## Cu₂CaO₂ (space group I4₁/amd), (001) biaxial strain, ε = +1%
PET-OMat-S+D3(BJ) (machine-learned potential) results
mean atomic volume: 13.0 Å³ per atom

## ordered In₀.₂₅Ga₀.₂₅Al₀.₅N (space group P4̄m2)
MACE-MPA-0+D3(BJ) (machine-learned potential) results
mean atomic volume: 11.8 Å³ per atom

## Ni₂CoTiSi₄ (space group Pm)
GGA-PBEsol results
mean atomic volume: 12.5 Å³ per atom

## NbVCN (space group Pmm2)
PET-OMat-S (machine-learned potential) results
mean atomic volume: 10.2 Å³ per atom

## wurtzite cadmium(II) sulfide
Stillinger-Weber (force field) results
mean atomic volume: 24.8 Å³ per atom
experiment: volume = 25.12 Å³/atom (diffraction)

## Ti₄Hf₃N₇ (space group R3̄m), at a pressure of 4 GPa
GGA-PBE results
mean atomic volume: 10.4 Å³ per atom

## AgSe (space group C2/c)
PET-OMAD-S (machine-learned potential) results
remark: doubtful: it relaxed to a cell whose proportions differ from the given one's by over 8%
mean atomic volume: 19.5 Å³ per atom

## ordered In₀.₅Ga₀.₅Se₀.₅Te₀.₅ (space group Amm2)
MACE-MPA-0 (machine-learned potential) results
mean atomic volume: 29.5 Å³ per atom